When zirconium(III) nitride (ZrN) (No. 194) is calculated with PBEsol, the lattice constant a is 3.163 Å, the lattice constant c is 5.442 Å, the density is 7.413 g/cm³, the mean distance to the nearest neighbour is 2.277 Å and the mean distance from N to its 6 nearest neighbours is 2.277 Å. Experiment gives ZrN (Fm-3m) a density of 7.32 g/cm³ (theoretical density).
When P substituting for Ge in WGe (P213) (25% P) is calculated with r2SCAN, the lattice constant a is 4.937 Å, the mean distance from the doped site to its 13 nearest neighbours is 2.827 Å and the change in volume per atom is -2.023 %.
We ran r2SCAN on ordered In0.5Ga0.5As (No. 8) and found that its lattice constant a is 21.58 Å, its lattice constant b is 4.155 Å, its lattice constant c is 7.235 Å and its β of the conventional cell is 109.3 °.
We ran PBEsol on ordered Cd0.5Zn0.5Se0.5Te0.5 (No. 25) and found that its lattice constant a is 4.250 Å, its lattice constant b is 4.300 Å and its lattice constant c is 6.087 Å.
When a 2D sheet of TiSSe is calculated with PBEsol, the lattice constant a is 3.414 Å and the height between the outermost atoms is 2.969 Å.
We ran PBEsol on Hf2Zr2AuCu (No. 12) and found that its lattice constant a is 11.70 Å, its lattice constant b is 3.211 Å, its lattice constant c is 6.429 Å, its density is 11.43 g/cm³, its mean distance to the nearest neighbour is 2.872 Å and its β of the conventional cell is 105.7 °.
We ran PBE+D3(BJ) on ordered GaTe0.25Se0.75 (No. 156) and found that its lattice constant a is 3.862 Å and its lattice constant c is 15.99 Å.
When molybdenum tetraboride (MoB4) (No. 71) is calculated with PBE, the lattice constant a is 2.962 Å, the lattice constant b is 4.978 Å, the lattice constant c is 5.774 Å, the density is 5.429 g/cm³, the mean distance to the nearest neighbour is 1.864 Å and the shortest distance between two atoms is 1.778 Å. When MoB4 (hexagonal) is measured, the density is 6.18 g/cm³ (theoretical density).
We ran PBEsol on KLaHf2O6 (I-42m) and found that its lattice constant a is 5.688 Å, its lattice constant c is 8.323 Å, its density is 7.783 g/cm³, its mean distance to the nearest neighbour is 2.179 Å and its shortest distance between two atoms is 2.076 Å.
When Nb substituting for Ta in TaFe2 (Fd-3m) (1 in 8) is calculated with PBEsol, the lattice constant a is 6.705 Å, the mean distance from the doped site to its 16 nearest neighbours is 2.813 Å and the change in volume per atom is -0.100 %.
We ran r2SCAN on substitutional Li on the Zn site in Mg2ZnO3 (No. 10) (substituted fraction x = 1/8) and found that its lattice constant a is 5.163 Å, its lattice constant b is 2.982 Å, its lattice constant c is 7.305 Å, its mean distance from the doped site to its 6 nearest neighbours is 2.154 Å and its change in volume per atom is -0.738 %.
When substitutional F on the O site (next to 2 Al and 2 In) in InAlO3 (No. 155) (substituted fraction x = 1/24) is calculated with PBEsol, the lattice constant a is 5.222 Å, the lattice constant c is 13.64 Å, the mean distance from the doped site to its 4 nearest neighbours is 2.165 Å and the change in volume per atom is 1.503 %.
We ran PBEsol on Rh2CdSn (Fm-3m) and found that its lattice constant a is 6.364 Å.
We ran PBE on substitutional Ge on the Ga site (next to 3 In and 6 La) in In3La3TlGa2 (No. 143) (substituted fraction x = 1/6) and found that its lattice constant a is 7.891 Å, its lattice constant c is 4.568 Å, its mean distance from the doped site to its 9 nearest neighbours is 3.180 Å and its change in volume per atom is -0.196 %.
When B substituting for C in TaMoCN (P-6m2) (12.5% B) is calculated with r2SCAN, the lattice constant a is 2.948 Å, the lattice constant c is 11.51 Å, the mean distance from the doped site to its 6 nearest neighbours is 2.261 Å and the change in volume per atom is 0.625 %.
We ran PBEsol on ordered Sn1.5Ge1.5N4 (No. 166) and found that its lattice constant a is 6.121 Å and its lattice constant c is 14.97 Å.
We ran PBE on ordered In0.5Ga0.25Al0.25P (No. 160) and found that its lattice constant a is 4.051 Å and its lattice constant c is 39.78 Å.
We ran PBE on CoNiSi4 (No. 123) and found that its lattice constant a is 3.821 Å, its lattice constant c is 5.374 Å, its density is 4.867 g/cm³, its mean distance to the nearest neighbour is 2.328 Å and its shortest distance between two atoms is 2.323 Å.
We ran r2SCAN on substitutional Sb on the Se site (next to 1 Mg and 3 Zn) in Mg3Zn3TeSe5 (No. 157) (6.67% Sb doping) and found that its lattice constant a is 7.208 Å, its lattice constant c is 6.877 Å, its mean distance from the doped site to its 4 nearest neighbours is 2.644 Å and its change in volume per atom is 1.345 %.
When Si5C4Ge (I-4m2) is calculated with r2SCAN, the lattice constant a is 3.185 Å and the lattice constant c is 23.52 Å.
When Ga substituting for Sn in α-SnS (Pnma) (12.5% Ga) is calculated with rev-vdW-DF2, the lattice constant a is 11.23 Å, the lattice constant b is 3.953 Å, the lattice constant c is 4.326 Å, the mean distance from the doped site to its 3 nearest neighbours is 2.449 Å and the change in volume per atom is -2.316 %.
When Ni3Al4 (No. 12) is calculated with PBEsol, the lattice constant a is 11.29 Å, the lattice constant b is 3.841 Å, the lattice constant c is 4.753 Å, the density is 4.804 g/cm³, the mean distance to the nearest neighbour is 2.393 Å and the β of the conventional cell is 107.8 °.
We ran PBE on Hf3TiN4 (R-3m) and found that its lattice constant a is 3.171 Å and its lattice constant c is 30.84 Å.
We ran PBE on half-Heusler TiPtGe and found that its lattice constant a is 5.987 Å, its density is 9.766 g/cm³, its mean distance to the nearest neighbour is 2.593 Å and its shortest distance between two atoms is 2.593 Å. In experiments on it, a = 5.935 Å (powder, diffraction).